With GFN1-xTB (tight binding), we obtain for C3GeSi3Sn (space group P3m1) a density of states within about 0.4 eV of the Fermi energy of 0.064 states/eV per atom.
Calculations on PtSi2Ti(1 0 0) (space group Pmn21) (film 5.3 angstroms in thickness) with DFT-PBEsol yield a density of states within about 0.2 eV of the Fermi energy of 0.920 states/eV per atom.
Calculations on AuGaZn(10-10) (space group P-62m) (film 6.3 angstroms in thickness) with DFT-PBEsol yield a workfunction of 4.50 eV.
Calculations on a Vac_Zn× center (site 2 of 5) in CdS6Zn5 (space group P3m1) (periodic cell with 36 atoms) with DFT (LDA) (remark: doubtful) yield a total spin moment ms of the cell of 0.247 μB and a maximum atom-resolved spin moment of 0.039 μB.
With DFT-PBEsol, we obtain for a (11-20)-oriented surface of TiS (titanium monosulphide) (space group P-6m2) (film 6.4 angstroms in thickness) a density of states within about 0.2 eV of the Fermi energy of 0.895 states/eV per atom.
With HSEsol, we obtain for InN2Sc(1 1 0) (space group P4/mmm) (film 9.1 angstroms in thickness) a calculated band gap Eg of 0.92 eV.
Calculations on a (010) film of LaNiC2 (about 9 Å thick (on the ordered crystal's own axes)) with DFT-PBE yield a density of states within about 0.2 eV of the Fermi energy of 0.478 states/eV per atom.
Calculations on N2TiZr (space group P4/mmm) with LDA (VWN) yield a density of states within about 0.2 eV of the Fermi energy of 0.405 states/eV per atom and an avg. Fermi velocity vF of 7.481 10⁵ m/s.
Calculations on AlGaN2(1 0 0) (space group Pmn21) (film 9.5 angstroms in thickness) with DFT-PBE yield a γ_surf of 1.90 J/m2.
With DFT-PBE, we obtain for a Vac_C× center (next to 3 Si and 1 Sn) in C4GeSi3Sn2 (space group P3m1) (periodic cell with 40 atoms) a density of states within about 0.4 eV of the Fermi energy of 0.146 states/eV per atom.
With DFT-PBE, we obtain for rock salt scandium monoselenide(0 0 1) (film 13.5 angstroms in thickness) (remark: doubtful: it includes the strain energy of another functional's geometry) a γ_surf of 0.25 J/m2.
With DFT-PBEsol, we obtain for Al3As4GaIn4P4 (space group P1) an atomic volume of 24.0 Å^3/atom.
Calculations on Ga3S4Sb (space group I4/mmm) with DFT-PBE yield a lowest Γ-point phonon frequency excluding acoustic modes (imaginary reported as negative) of 59.25 cm-1.
Calculations on Au substituting for Pd (4-fold site) in Pd2Si (space group Pnma) (1 in 16) with r2SCAN+rVV10 yield a density of states within about 0.4 eV of the Fermi energy of 0.169 states/eV per atom.
Calculations on GaInN4Sc2 (space group Pmm2) with DFT (LDA) (remark: doubtful: it includes the strain energy of another functional's geometry) yield a formation energy referenced to the Pmmn phases of ScInN2 and ScGaN2 of 33.47 meV per atom.
With DFT-r2SCAN, we obtain for a Vac_Nb× center (site 7 of 8) in CNb4P3 (space group P3m1) (periodic cell with 48 atoms) a density of states within about 0.4 eV of the Fermi energy of 0.415 states/eV per atom.
Calculations on Bi substituting for Sn in SnZnSeTe (space group R3m) (1 in 7) with DFT-PBEsol yield a density of states within about 0.4 eV of the Fermi energy of 0.264 states/eV per atom.
Calculations on a Vac_Ta× center in Al2TaTi (space group Pmmm) (periodic cell with 32 atoms) with DFT-PBE yield a density of states within about 0.4 eV of the Fermi energy of 0.670 states/eV per atom.
With DFT-PBE, we obtain for N substituting for C (next to 6 Mo) in TaNbMo2C2 (space group P3m1) (8.33% N) a density of states within about 0.4 eV of the Fermi energy of 0.408 states/eV per atom.
Calculations on VZr (space group Pm-3m) with DFT-PBE yield a total magnetic moment per atom of 1.11 Bohr magnetons per atom.
Calculations on Ge3N8Si2Sn (space group R-3m) with DFT-r2SCAN yield an atomic volume of 9.9 Å^3/atom.
With DFT-HSE06, we obtain for a two-dimensional structure of Sb2Te3 (diantimony tritelluride) (space group R-3m) (1-layer) an electron affinity of 4.08 eV.
In experiments on bulk ZrTiO4 (alloy, Pbcn), the band gap is 3.65 eV (diffuse reflectance at room temperature). With DFT-PBE, we obtain for a (1 0 0)-oriented surface of ZrTiO4 (zirconium titanate) (space group C2/m) (film 15.4 angstroms in thickness) a calculated minimum direct band gap of 2.072 eV.
With r2SCAN+D3(BJ), we obtain for a Vac_S× center in Al4SSe3 (space group P3m1) (32-atom simulation cell, with respect to the elemental phases) a defect formation enthalpy ΔHf of 4.43 eV.
With WC, we obtain for zinc blende GeSi(1 1 0) (6.0 Å layer with hydrogen surface passivation) an electron affinity of 3.26 eV.
Calculations on LuO3Y (space group C2/m) with DFT-PBEsol yield an incompressibility of 157 GPa.
Calculations on AlInNa2 (space group I-4m2) with r2SCAN+rVV10 yield a density of states within about 0.4 eV of the Fermi energy of 0.135 states/eV per atom.
Calculations on N3NbZr2(10-10) (space group P-3m1) (film 8.3 angstroms in thickness) with PET-OMat-S (machine-learned potential) yield a γ_surf of 2.20 J/m2.
Measurements on Bi2Se3 (tetradymite-type, 6 quintuple layers, R-3m) find an optical gap of 0.5 eV (few layers, film, 6 layers, optical absorption). Calculations on a sheet of rhombohedral Bi2Se3 (space group R-3m) (1 layer) with r2SCAN+D3(BJ) yield a calculated band gap Eg of 1.23 eV.
With DFT-PBEsol, we obtain for AlGaP2 (space group Pmc21) a formation energy per atom of -0.49 eV per atom.
With PBE+D3(BJ), we obtain for InAlO3 (space group R32) a formation energy per atom of -2.25 eV per atom.
With DFT-HSE06, we obtain for InO4ScZn (space group R3m) a calculated widest DOS gap near the Fermi level EF of 3.649 eV and a calculated HOMO-LUMO energy gap ΔEHL of 3.649 eV.